DFT results

monoclinic Fe3Co2Ni7 (#6), Zn_Ni defect (site 3 of 4), 1 of 14 replaced | PET-OMat-S (machine-learned potential) | substitution energy E_sub: 0.06 eV
rhombohedral cadmium monosulfide(11-20) surface (#160), film 8.2 angstroms in thickness | hybrid DFT (HSE06) | theoretical Eg^dir: 2.762 eV; vs measured: bulk CdS (P63mc): band gap 2.42 eV
monoclinic WSTe (#6) | rVV10 | directionally averaged hole effective mass (harmonic mean): 1.350 m0
Mg2PbSnSe4 (Pmm2), neutral Se vacancy (site 2 of 4), 32-atom cell | hybrid DFT (HSE06) | theoretical largest eigenvalue gap in the neighborhood of the Fermi level: 0.709 eV | theoretical energy of the lowest unoccupied state relative to the highest occupied state: 0.709 eV
monoclinic Ag3CdHg2P3S12 (#5) | HSE12 (remark: doubtful: it includes the strain energy of another functional's geometry) | energy relative to the composition-weighted average of AgHgPS4 and AgCdPS4 in their I-4 forms: -0.091 meV per atom
Cd3ZnSTe3 (Amm2), neutral Te vacancy (next to 3 Cd and 1 Zn), 32-atom cell, from the pure elements | hybrid DFT (HSE06) | E_f: 1.98 eV
tetragonal Ta2W3(101) surface (#123), film 12.5 angstroms in thickness | hybrid DFT (HSE06) | WF: 3.71 eV
orthorhombic YCuS2 (#19), Sb_S defect (site 1 of 2), 1 of 16 replaced | hybrid DFT (HSE06) | theoretical largest eigenvalue gap in the neighborhood of the Fermi level: 0.951 eV | theoretical energy of the lowest unoccupied state relative to the highest occupied state: 0.000 eV
tetragonal Pd5Ag(110) surface (#123), film 11.7 angstroms in thickness | r²SCAN+SOC (remark: doubtful) | near-Fermi-level density of states (DOS, window half-width ≈ 0.2 eV): 1.504 states/eV per atom
rhombohedral Bi2LaAlO6 (#146) | DFT (r2SCAN) | cell volume per atom: 14.4 Å3/atom
tetragonal RuCoCu2Al4 (#99), Zn_Al defect (next to 6 Al, 4 Co and 4 Cu), 1 of 16 replaced | DFT (r2SCAN) | substitution energy E_sub: 0.86 eV
tetragonal Fe3Co2Pd(101) surface (#123), film 10.4 angstroms in thickness | optB88-vdW | near-Fermi-level density of states (DOS, window half-width ≈ 0.2 eV): 0.759 states/eV per atom | degree of spin polarisation around EF: -61.24 % | maximum site-projected spin moment: 3.058 Bohr magnetons